Calculated properties

crystal  space group  case  functional  remark  result  lab value
ordered CuBSe₁.₅S₀.₅  C2  -  DFT-r2SCAN  -  static dielectric constant 9.8  -
Y-Ni-Al compound Y₅Ni₂Al₃  Cmcm  -  phonons alone in r2SCAN, at 300 K  -  electronic mean free path ℓ at T = 300 K calculated with r²SCAN 2.4 nm  -
CaCu5-type lanthanum pentanickel  P6/mmm  -  DFT-r2SCAN  -  modulus of rigidity 63 GPa; Young's modulus (Y) 165 GPa  shear modulus = 62.34 GPa (polycrystal, 0 K, resonant ultrasound), Young's modulus = 162.8 GPa (0 K, resonant ultrasound)
neodymium ruthenium carbide (Nd₂RuC₄)  Ibam  -  DFT-r2SCAN  -  ratio of the second-largest to the largest principal plasma energy 0.51; total solar absorptance of a smooth, flat surface 57 %; daylight transmittance at a film thickness of 10 nm 33 %; −ε1/ε2 at 633 nm 0.00; R at 633 nm 42 %; reflectance contrast between polarisations at 633 nm 5 points  -
barium titanium tantalum oxide (Ba₆Ti₇Ta₉O₄₂)  P3  -  DFT-r2SCAN  -  bulk modulus B0 150 GPa  -
scandium cobalt silicide (ScCoSi)  Pnma  (201) surface plane  r2SCAN+rVV10  -  surface formation energy 2.14 J m⁻²  -
scandium molybdenum carbide (Sc₅Mo₂C₇)  Cmmm  -  DFT-r2SCAN  -  magnetic moment per atom 0.00 Bohr magnetons per atom  -
rubidium bismuth sulfide (RbBiS₂)  R-3m  -  AMSET without the carriers' screening of phonons (r2SCAN's bands fitted to HSE06's, with spin-orbit coupling)  -  n-type carrier mobility at 900 K computed with AMSET 8 cm2/V·s; n-type PF_max at 900 K calculated with AMSET 2.7 μW/(cm K²); thermoelectric power from AMSET for 10¹⁹ electrons/cm³ at 900 K -338 μV K⁻¹; maximum figure of merit zT under electron doping at 900 K using an assumed lattice thermal conductivity 0.21; electron mobility μe at 900 K along the second-highest-mobility axis (AMSET) 11 cm2/V·s; 1/τ_POP (electrons, pure crystal, 900 K) 527.6 per ps  -
Sn4SiS6  Cc  -  r2SCAN+rVV10  -  ρ_calc 3.94 g/cm3; decomposition energy ΔEd (compound minus competing phases) 110 meV atom⁻¹; cohesive energy of the solid 3.85 eV per atom  -
Cd1 Ga1 S1 Sb1  Pca2₁  -  r2SCANh  -  magnetic moment per atom 0.00 Bohr magnetons per atom  -
thallium yttrium sulfide (TlYS₂)  R-3m  -  DFT-r2SCAN  -  high-frequency dielectric constant ε∞ (r2SCAN) 6.50  -
radium calcium oxide (RaCa₂O₃)  P-3m1  (10-10) surface plane  DFT-r2SCAN  -  surface formation energy 0.47 J m⁻²  -
(112)-oriented ordered Ba₀.₂₅Sr₀.₇₅TiO₃ surface  I4mm  -  DFT-r2SCAN  -  surface formation energy 1.22 J m⁻²  -
high-temperature La₂WO₆  -  -  DFT-HSE06  -  calculated minimum direct band gap 4.36 eV  -
Zr-W-Mo compound ZrWMo  Imma  (031) surface plane  DFT-r2SCAN  -  surface formation energy 3.10 J m⁻²  -
(010)-oriented Ge1 Se2 Y3 surface  Immm  -  DFT-r2SCAN  -  work function φ 2.86 eV  -
manganese tin fluoride (MnSnF₆)  R-3  -  Boltzmann equation in r2SCAN  -  Wigner coherence term as a fraction of the total lattice thermal conductivity at 300 K (r2SCAN, Boltzmann transport) 10.00 %; average relative linewidth ⟨Γ/ω⟩ at 300 K from the r2SCAN phonon Boltzmann equation 4.00 %  -
praseodymium scandium oxide (Pr₃ScO₆)  R-3  -  DFT-HSE06  4f levels left out  calculated band gap 5.71 eV  -
Ga2 Si1 Te1  I-42d  -  r2SCAN+rVV10  -  lattice thermal conductivity κa at 300 K from r2SCAN BTE calculations 12.75 W/m-K; κ_lat,b (300 K, BTE, r2SCAN) 12.75 W/m-K; lattice contribution to the c-axis thermal conductivity at 300 K from Boltzmann transport theory at the r2SCAN level 11.10 W/m-K; MFP below which phonons contribute 50% of κ_lat at 300 K (r²SCAN, BTE) 165.3 nm; κL (avg., isotopically pure, 300 K, r2SCAN-BTE) 12.60 W/m-K; proportion of heat-carrying phonon scattering due to four-phonon interactions in an r2SCAN BTE calculation at 300 K 10.2 %  -
ErNiSn  Pnma  -  DFT-r2SCAN  -  E_form -0.71 eV per atom  -
manganese palladium germanide (MnPd₃Ge₂)  Pmc2₁  (010) surface plane  DFT-r2SCAN  -  work function φ 4.84 eV  -
MgCN2  R-3m  carriers: electrons  HSE06 with spin-orbit coupling where it matters, over all directions  -  electron band mass 0.88 m₀  -
Li5AsS4Br2  Amm2  (120) surface  r2SCAN+rVV10  perhaps lowered by a distortion  surface formation energy 0.36 J m⁻²  -
scandium molybdenum oxide (Sc₂MoO₆)  P4₂/mnm  -  r2SCAN+U  -  four-phonon contribution to the total scattering rate of heat-carrying phonons at 300 K (BTE, r2SCAN+U) 12.0 %  -
rhombohedral perovskite praseodymium orthoaluminate  -  -  G₀W₀@r2SCAN  4f levels left out  calculated minimum direct G0W0 band gap without excitonic effects 6.48 eV  -
Pa-Sc-Os compound PaSc₃Os₄  Im-3m  (211) surface plane  DFT-r2SCAN  -  surface formation energy 2.19 J m⁻²  -
copper indium tin selenide (CuInSnSe₄)  Imma  -  DFT-HSE06  -  calculated band gap 0.49 eV  CuInSnSe4 (tetragonal): band gap = 0.71 eV
calcium aluminum phosphide (Ca₃Al₂P₄)  C2/c  -  DFT-HSE06  -  calculated minimum direct band gap 1.93 eV  -
marcasite iron ditelluride  Pnnm  -  DFT-r2SCAN  -  cell volume per atom 21.2 A^3/atom  volume = 21.44 Å³/atom (diffraction)
Ni-Sn compound Ni₃Sn₇  Im-3m  -  anisotropic Eliashberg theory in r2SCAN  -  anisotropic Eliashberg Tc (r2SCAN) 3.9 K  -
Y-Cu-Ga compound Y₃Cu₂Ga₇  Cmmm  -  DFT-r2SCAN  -  E_form -0.58 eV per atom  -
strontium ruthenium silicide (SrRuSi₂)  P2₁/m  (102) surface plane  DFT-r2SCAN  -  surface formation energy 1.13 J m⁻²  -